First-principles data

## cubic perovskite LaAlO3, +3% [110] uniaxial strain, lateral dimensions fixed
HSE06@PBE results
computed direct gap Eg,dir: 5.040 eV
observed: unstrained LaAlO3 (perovskite, R-3c): band gap 5.6 eV

## SnSiGe2O8 (space group P2/m), +1.12% shear strain between [001] and [010]
HSE06@PBE results
computed direct gap Eg,dir: 3.205 eV

## LuF3 (space group P-3m1), -3.6% [0001] uniaxial strain, lateral dimensions fixed
GW (G₀W₀@PBE) results
remark: doubtful
computed direct gap Eg,dir: 7.251 eV

## HfSiO4 (space group Cmmm)
GW (G₀W₀@PBE) results
computed direct gap Eg,dir: 3.764 eV

## H2PbCo2As2O10 (space group C2/m)
r²SCAN results
computed direct gap Eg,dir: 1.209 eV

## InSe, free-standing 2D crystal
r²SCAN+rVV10 results
computed direct gap Eg,dir: 2.490 eV

## CdS (space group P63mc), +0.75% uniaxial strain along [0001]
HSE06@PBE results
computed direct gap Eg,dir: 2.051 eV
observed: unstrained CdS (sphalerite, F-43m): band gap 2.42 eV (298 K)

## ZnSiO3 (space group R32), +3.6% uniaxial strain along [0001], other dimensions held
LDA results
computed direct gap Eg,dir: 3.458 eV

## ordered Si0.5Ge0.5 (space group P-6m2), +1.6% biaxial strain parallel to (0001), zero out-of-plane strain
GW (G₀W₀@PBE) results
computed direct gap Eg,dir: 0.825 eV

## zinc-blende BP (space group F-43m), -4.5% biaxial strain in the (111) plane
GFN1-xTB (tight binding) results
computed direct gap Eg,dir: 2.139 eV
observed: BP (F-43m): smallest direct gap 4.25 eV (film, photo- and electroreflectance)

## B20 FeSi, (111) plane strained biaxially by +1%
GW (G₀W₀@PBE) results
remark: doubtful: the k-points may have missed a band edge, or a crossing of bands
computed direct gap Eg,dir: 0.207 eV
observed: unstrained FeSi (P213): smallest direct gap 0.08 eV (single crystal, 4.2 K, infrared reflectivity and THz spectroscopy)

## WZ GaAs
GGA-PBE results
computed direct gap Eg,dir: 0.146 eV
observed: GaAs (F-43m): band gap 1.4 eV (300 K)

## LiF2H (space group R-3m), (0001) plane strained biaxially by -1%
PBE0@PBE results
computed direct gap Eg,dir: 11.23 eV

## ordered Ta0.5Nb0.5N (space group Imm2)
RPBE results
computed direct gap Eg,dir: 0.697 eV

## ordered Ge2.5Si0.5N4 (space group F-43m), (001) plane strained biaxially by -2%
GLLB-SC results
computed direct gap Eg,dir: 3.570 eV

## SnGe4SeTe4 (space group Cm), (100) plane strained biaxially by -3%
SCAN results
computed direct gap Eg,dir: 0.529 eV